## Zr₅TiZn₂In₄ [I4/mmm, no. 139]
BEEF-vdW results
volume: 20.7 Å^3/atom

## B3N2P [I-4m2], at 3 GPa
r2SCAN meta-GGA results
volume: 7.6 Å^3/atom

## Cu₃VSe₃Te [R3m, no. 160]
TPSSh results
volume: 22.9 Å^3/atom

## Mg₃Hg₃Se₄Te₂ [P3m1, no. 156]
r2SCAN+rVV10 results
volume: 29.5 Å^3/atom

## Y2CuAgSn [Amm2], at 6 GPa
PET-OMAD-S (machine-learned potential) results
volume: 20.1 Å^3/atom

## La3P2S [Immm]
AM05 results
volume: 26.0 Å^3/atom

## hafnium monosilicide [Cmcm, no. 63]
MACE-MPA-0 (machine-learned potential) results
volume: 17.1 Å^3/atom
experiment: HfSi (Pnma): volume 16.97 Å³/atom (diffraction)

## NbTi₂Ru [P4/mmm, no. 123]
TM results
volume: 15.8 Å^3/atom

## ordered Mg₀.₅Zn₀.₅O [P4/mmm, no. 123]
BEEF-vdW results
volume: 10.0 Å^3/atom

## InGaSTe [Pm, no. 6]
DFT (PBEsol) results
volume: 25.8 Å^3/atom

## Zn₄SnTe₅ [R3̄m, no. 166]
DFT (PBEsol) results
volume: 24.1 Å^3/atom

## InScAl₃N₅ [R3m, no. 160], uniaxial strain ε = +2.4% along [0001]
DFT (PBEsol) results
volume: 12.3 Å^3/atom

## ordered Hf₀.₅Ti₀.₅Ru [Fm3̄m, no. 225], under biaxial strain of -1.2% in the (001) plane
SevenNet-0 (machine-learned potential) results
volume: 15.8 Å^3/atom

## TiTaWMo [Pmmm, no. 47]
EAM (force field) results
volume: 16.6 Å^3/atom

## BaNiCu2 [R-3m]
WC results
volume: 19.9 Å^3/atom

## TaV₂ Laves phase [Fd3̄m, no. 227], under biaxial strain of -1.6% in the (111) plane
PET-MAD-S 1.6 (machine-learned potential) results
volume: 14.6 Å^3/atom
experiment: unstrained TaV2 (Fd-3m): volume 15.29 Å³/atom (diffraction)